First-principles data

| Formula | Symmetry | System | Functional | Remark | Result | experimental value |
|---|---|---|---|---|---|---|
| Ga3AlSbAs3 | #156 | - | DFT (PBEsol) | - | elastic constant C44 30.11 GPa; Poisson's ratio (Hill average) 0.261; Vickers hardness (empirical estimate) 5.485 GPa; longitudinal speed of sound in a polycrystal 4.740 km/s; transverse speed of sound in a polycrystal 2.695 km/s; elastic Debye temperature 308.4 K | - |
| CaPbSeO6 | P312 | - | SevenNet-l3i5 (machine-learned potential) | - | elastic constant C44 32.08 GPa; Poisson's ratio (Hill average) 0.311; longitudinal speed of sound in a polycrystal 5.000 km/s; transverse speed of sound in a polycrystal 2.618 km/s; elastic Debye temperature 362.7 K | - |
| LuNiC2 | #129 | lattice parameters set to ScNiC2 values | PET-OMat-S (machine-learned potential) | - | elastic constant C44 90.89 GPa; Poisson's ratio (Hill average) 0.296; longitudinal speed of sound in a polycrystal 6.219 km/s; transverse speed of sound in a polycrystal 3.349 km/s; elastic Debye temperature 512.1 K | unstrained LuNiC2 (monoclinic CDW superstructure, Cm): Debye temperature 500 K (single crystal, calorimetric, low temperature specific heat) |
| Sb4SeS2 | #166 | - | r²SCAN+rVV10 | - | elastic constant C44 26.05 GPa; Poisson's ratio (Hill average) 0.264 | - |
| VPd2Ge | #139 | - | PET-OMat-S (machine-learned potential) | not the ground state | elastic constant C44 35.82 GPa; Poisson's ratio (Hill average) 0.418 | - |
| CsIF2 | #194 | - | DFT (PBEsol) | - | elastic constant C44 -0.87 GPa | - |
| Cr2Ni2C | #166 | - | MACE-MPA-0 (machine-learned potential) | - | elastic constant C44 72.91 GPa; Poisson's ratio (Hill average) 0.338; longitudinal speed of sound in a polycrystal 5.933 km/s; transverse speed of sound in a polycrystal 2.933 km/s; elastic Debye temperature 450.1 K | - |
| Ta3CrW2C3 | P3m1 | - | MACE-MPA-0 (machine-learned potential) | - | elastic constant C44 95.94 GPa; Poisson's ratio (Hill average) 0.319; longitudinal speed of sound in a polycrystal 5.535 km/s; transverse speed of sound in a polycrystal 2.855 km/s; elastic Debye temperature 407.4 K | - |